Computed values

Crystal  Space group  System  Theory  Result  experiment
NaBiCl4  -  sheet  GGA-PBEsol  lattice parameter a 4.055 angstrom; mean NN distance 2.714 angstrom; out-of-plane distance between the outermost atoms 3.079 angstrom; mean separation ⟨d⟩ between sodium and its 6 closest neighbors 2.834 angstrom  -
MoN2Zr  P3m1  Zr-site Pb (PbZr), substituted fraction x = 1/9  GGA-PBEsol  lattice parameter a 2.967 angstrom; cell length c 5.725 angstrom; average bond length at the dopant site (6 nearest neighbors) 2.497 angstrom; per-atom volume change ΔV/V0 1.868 %  -
GaBSb2  R3m  Si substituting for Sb (next to 3 B and 1 Ga), 1 in 14  GGA-PBEsol  lattice parameter a 3.926 angstrom; cell length c 20.06 angstrom; average bond length at the dopant site (4 nearest neighbors) 2.221 angstrom; per-atom volume change ΔV/V0 -2.982 %  -
Sb2SeTe2  -  Se-site As (AsSe) in a sheet, at an equibiaxial in-plane strain of +1.2%, 1 of every 7 replaced  GGA-PBE  lattice parameter a 4.283 angstrom; out-of-plane distance between the outermost atoms 7.023 angstrom; average bond length at the dopant site (6 nearest neighbors) 2.978 angstrom; change in the in-plane area per atom 0.000 %  -
LuTlAsCl  R3m  -  PBE+D3(BJ)  lattice parameter a 4.006 angstrom; cell length c 24.21 angstrom; ρ_calc 7.253 g/cm^3; mean NN distance 2.822 angstrom; average layer-to-layer distance 8.069 angstrom  -
N5Nb2Ta3  Amm2  N-site S (SN) (site 2 of 5), with 10% sulfur  r²SCAN  lattice parameter a 2.917 angstrom; b-axis lattice constant 2.979 angstrom; cell length c 25.99 angstrom; average bond length at the dopant site (6 nearest neighbors) 2.346 angstrom; per-atom volume change ΔV/V0 4.458 %  -
monoclinic NaNiO2  -  -  GGA-PBEsol  lattice parameter a 5.355 angstrom; b-axis lattice constant 2.830 angstrom; cell length c 5.518 angstrom  a = 5.319, b = 2.845, c = 5.583 Å (Rietveld refinement of powder X-ray and neutron diffraction, on the paper's own axes)
CoNiSi2  P4/mmm  -  GGA-PBEsol  lattice parameter a 2.768 angstrom; cell length c 5.551 angstrom; ρ_calc 6.784 g/cm^3; mean NN distance 2.391 angstrom; closest atom–atom distance 2.383 angstrom  -
PbS  I4/mmm  Pb-site Sb (SbPb), biaxial ε∥ = -0.5% on (001), 25% Sb  GGA-PBE  lattice parameter a 4.228 angstrom; cell length c 5.938 angstrom; average bond length at the dopant site (6 nearest neighbors) 2.942 angstrom; per-atom volume change ΔV/V0 -1.309 %  -
N3Ti2Zr  P-3m1  Zr-site Hf (HfZr), substituted fraction x = 1/4  GGA-PBEsol  lattice parameter a 3.063 angstrom; cell length c 7.469 angstrom; average bond length at the dopant site (6 nearest neighbors) 2.208 angstrom; per-atom volume change ΔV/V0 -0.299 %  -
HfSi8Ti7  Pm  -  r²SCAN  lattice parameter a 8.241 angstrom; b-axis lattice constant 3.653 angstrom; cell length c 8.278 angstrom  -
BiInO3  R32  -  GGA-PBEsol  lattice parameter a 5.792 angstrom; cell length c 15.11 angstrom  -
Al2AsO8P  I-4  -  GGA-PBEsol  lattice parameter a 7.184 angstrom; cell length c 14.98 angstrom  -
Si3Ta5  Fmmm  Si-site Ga (GaSi) (10-fold site), substituted fraction x = 1/12  GGA-PBEsol  lattice parameter a 9.211 angstrom; b-axis lattice constant 9.219 angstrom; cell length c 11.82 angstrom; average bond length at the dopant site (10 nearest neighbors) 2.779 angstrom; per-atom volume change ΔV/V0 0.427 %  -
HfSTe  P3m1  As substituting for S, 1 in 9  PBE+D3(BJ)  lattice parameter a 3.731 angstrom; cell length c 6.262 angstrom; average bond length at the dopant site (3 nearest neighbors) 2.612 angstrom; per-atom volume change ΔV/V0 0.185 %  -
B4ScTa  Pmmm  Sc-site Ti (TiSc), substituted fraction x = 1/4  GGA-PBE  lattice parameter a 3.091 angstrom; b-axis lattice constant 3.365 angstrom; cell length c 5.365 angstrom; average bond length at the dopant site (12 nearest neighbors) 2.441 angstrom; per-atom volume change ΔV/V0 -1.502 %  -